Simulation summary

DFT (PBE) run on Ge₂Si₃ (space group R-3m, #166) finished: calculated smallest direct gap = 0.640 eV
WC run on CeNi₂Ga₂ (space group I4/mmm, #139) finished: calculated band gap = 0.0 eV
PET-OMat-S (machine-learned potential) run on Bi₂Te₂S, atomically thin sheet, uniaxial strain of +1.2% parallel to the shortest primitive vector finished: energy relative to the unstrained cell = 0.813 meV/atom, uniaxial stress, positive in tension = 0.658 N/m
DFT (PBE) run on wurtzite indium(III) antimonide (space group P6₃mc, #186) (remark: doubtful) finished: shear modulus (Hill average) = 17.92 GPa, Young's modulus (Hill average) = 46.20 GPa, elastic constant C11 = 61.67 GPa, elastic constant C12 = 28.50 GPa, elastic constant C13 = 18.07 GPa, elastic constant C33 = 75.82 GPa [experimental value: InSb (F-43m): shear modulus = 22.1 GPa (isotropic average of measured elastic constants); InSb (zincblende, F-43m): Young's modulus = 61.9 GPa (isotropic polycrystal average)]
DFT (PBEsol) run on InGaN2 (space group R3m) finished: lattice constant a = 3.350 Å, lattice constant c = 16.55 Å, density = 6.583 g/cm³, mean distance to the nearest neighbour = 1.992 Å, shortest distance from In to its first shell of neighbours = 2.106 Å, longest distance from In to its first shell of neighbours = 2.167 Å
PET-OMat-S (machine-learned potential) run on CoPtSi₂ (space group P4/mmm, #123) (remark: doubtful: it relaxed to a cell whose proportions differ from the given one's by over 8%; without LO-TO splitting) finished: highest zone-center phonon frequency = 402 cm⁻¹
CHGNet 0.3.0 (machine-learned potential) run on Ca₂PI (space group R-3m, #166), uniaxially strained by +2.4% along [11-20] finished: volume = 30 Å³ per atom [experimental value: unstrained Ca2PI (R-3m): volume = 29.75 Å³/atom (diffraction)]
HSE06@PBE run on zinc-blende boron phosphide (space group F-43m, #216) finished: calculated smallest direct gap = 4.296 eV [experimental value: BP (F-43m): smallest direct gap = 4.25 eV (film, photo- and electroreflectance)]
DFT (PBEsol) run on Ga2Pt (space group P4/mmm) finished: volume = 18 Å³ per atom [experimental value: Ga2Pt (Fm-3m): volume = 17.21 Å³/atom (diffraction)]
DFT (PBEsol) run on L12 AuCu₃ (remark: doubtful) finished: mean Fermi velocity = 8.274 10⁵ m/s
DFT (PBEsol) run on FePd₃Ni₃Al (space group P-4m2, #115) finished: lattice constant a = 3.686 Å, lattice constant c = 7.388 Å, density = 9.564 g/cm³, mean distance to the nearest neighbour = 2.576 Å
RPBE run on L12 Fe₃Ni finished: net magnetic moment = 2.1 μB per atom
DFT (PBEsol) run on Si8C7Ge (space group Pm), +1% biaxial strain in the (001) plane finished: density of states within about 0.4 eV of the Fermi level = 0.085 states/eV per atom
DFT (PBEsol) run on CuAlC₂O₆ (space group R-3, #148), biaxially strained by +1.5% in the (0001) plane finished: energy relative to the unstrained cell = 3.697 meV/atom, mean in-plane stress, positive in tension = 4.294 GPa
DFT (PBE) run on GeSiO₄ (space group Cmmm, #65) finished: volume = 9 Å³ per atom
RPBE run on Fe₃Pd₄Pt (space group I4/mmm, #139) finished: net magnetic moment = 1.4 μB per atom
PET-OMat-S (machine-learned potential) run on NiCu (space group P4/nmm) finished: volume = 11 Å³ per atom
DFT (PBEsol) run on Cs₂NaAlCl₆ (space group Fm-3m, #225), biaxially strained by -2% in the (001) plane finished: mean electron effective mass = 0.43 electron masses
DFT (PBE) run on HfCoNiSi₆ (space group P3m1, #156), P = 2.5 GPa finished: volume = 14 Å³ per atom
GFN1-xTB (tight binding) run on wurtzite indium(III) nitride (space group P6₃mc, #186), +1.5% [1-100] uniaxial strain, lateral dimensions fixed finished: energy relative to the unstrained cell = 1.425 meV/atom, uniaxial stress, positive in tension = 1.724 GPa
hybrid DFT (HSE06) run on MnZnS2 (space group Cm), +1% biaxial strain in the (001) plane, other dimensions held finished: net magnetic moment = 0.0 μB per atom
HSE06@PBE run on Al₄SeS₃ (space group Pm, #6) finished: calculated smallest direct gap = 2.648 eV
DFT (LDA) run on Ce₂SnS₅ (space group Pbam, #55), biaxially strained by +1% in the (100) plane finished: largest spin moment on one atom = 0.615 μB, energy relative to the unstrained cell = 1.813 meV/atom, mean in-plane stress, positive in tension = 1.592 GPa [experimental value: unstrained Ce2SnS5 (Pbam): ordered moment = 1.15 μB (for Ce, in the basal plane, 1.8 K, SQUID magnetometry)]
SevenNet-l3i5 (machine-learned potential) run on VCr₂N₃ (space group R32, #155) finished: bulk modulus = 368 GPa